PrPd2In7 (I4/mmm) by r2SCAN => volume 23.4 A^3/atom
Ti2Co4CdSn (R-3m) by r2SCAN => maximum local magnetic moment 1.42 μB, μ0M 0.00 T, unsigned degree of spin polarisation at EF 0.0 %, energy advantage of parallel spin alignment over the best alternative arrangement -54 meV per magnetic atom
Rb2SmScTe4 (R-3m) by PBEsol => volume 35.0 A^3/atom
RbInSn2Te6 (P1) by r2SCAN => calculated minimum direct band gap 1.44 eV
Cr3Ge (Pm-3n) by PBE => G 132.8 GPa, modulus of elasticity in tension 334 GPa
Fe3(HPO4)2(OH)5·2H2O (P1) by r²SCAN+U+rVV10 => departure from collinearity between the closest mutually rotated neighbouring moments in the spiral 70 degrees
NaBe2N2 (I4/mcm) by r2SCAN => total magnetic moment per atom 0.20 μB/atom
NaV2F6 (P2/c) by r²SCAN+U => density ρ 3.38 g/cm^3, ΔE vs. competing phases 21 meV/atom, density of states at the Fermi level 0.17 per eV per atom
Li2NbF6 (P-31m) by r2SCAN => ΔEf -3.26 eV atom⁻¹
Ba3TiO5 (I4/mcm) by r2SCAN => density ρ 5.64 g/cm^3, ΔE vs. competing phases -7 meV/atom, cohesive energy per atom 5.95 eV atom⁻¹
CsRb2LiW2O8 (P-3m1) by r2SCAN => calculated minimum direct band gap 5.72 eV
Ba2InSbO6 (Fm-3m) by r²SCAN+rVV10 => ΔEf -2.50 eV atom⁻¹
K5Co3O8 (I-4) by r²SCAN+U => volume 17.4 A^3/atom
Na2OH6F6 (P2_1/c) by r²SCAN+rVV10 => calculated difference between the minimum direct gap and the fundamental band gap of the freestanding monolayer 0.01 eV, single-layer E_vac − E_VBM (E_vac − EF for a metal) 9.82 eV, vacuum level difference across the freestanding monolayer 0.00 eV, calculated bulk-to-monolayer band-gap widening 0.10 eV, net magnetic moment per unit area of a freestanding monolayer 0 μB per nm²
Cs2Hg3S4 (Ibam) by PBE => ΔEf -0.60 eV atom⁻¹
CaMg2Sb2 (P-3m1) by r2SCAN => volume 28.5 A^3/atom; vs measured: volume 28.51 Å³/atom (diffraction)
ScNiP (Pnma) by PBE => density ρ 5.31 g/cm^3, ΔE vs. competing phases -135 meV/atom, cohesive energy per atom 5.34 eV atom⁻¹, density of states at the Fermi level 0.06 per eV per atom
LiAuI3Br (Pc) by r²SCAN+rVV10 => total magnetic moment per atom 0.00 μB/atom
BiCuF6 (R-3) by r2SCAN => calculated minimum direct band gap 0.97 eV
BaMgZnAs2 (I-4m2) by r2SCAN => density ρ 5.15 g/cm^3, ΔE vs. competing phases 16 meV/atom, cohesive energy per atom 3.17 eV atom⁻¹
Na2Fe2MoO5 (P-1) by r²SCAN+U => calculated bandgap energy 1.16 eV
KCr5S8 (C2/m) by r2SCAN => density ρ 3.55 g/cm^3, ΔE vs. competing phases -8 meV/atom, cohesive energy per atom 4.14 eV atom⁻¹
LaCuO3 (Pm-3m) by HSE06 => volume 11.3 A^3/atom; vs measured: LaCuO3 (P4/mmm): volume 11.59 Å³/atom (diffraction)
CrMoCl6 (Fdd2) by PBE => volume 25.5 A^3/atom
NaGaO2 (I-42d) by r2SCAN => density ρ 4.04 g/cm^3, cohesive energy per atom 4.45 eV atom⁻¹; vs measured: NaGaO2 (β-NaFeO2 type, Pna21): density 3.91 g/cm³
Ra2PbCoO6 (I4/mmm) by r²SCAN+U => maximum local magnetic moment 2.46 μB, μ0M 0.00 T, unsigned degree of spin polarisation at EF 0.0 %, energy advantage of parallel spin alignment over the best alternative arrangement -11 meV per magnetic atom
KSrRu2O6 (I4/mmm) by r2SCAN => volume 12.0 A^3/atom
BaBe2P2 (I4/mmm) by r²SCAN+rVV10 => volume 17.9 A^3/atom
CsNiCrF6 (Imma) by PBE => total magnetic moment per atom 0.11 μB/atom
AgTeI (P4_1) by r²SCAN+rVV10 => volume 33.6 A^3/atom
K2Ti5O8N2 (Cm) by r²SCAN+rVV10 => volume 12.1 A^3/atom
Y5Bi3F (P6_3/mcm) by r2SCAN => ΔEf -1.30 eV atom⁻¹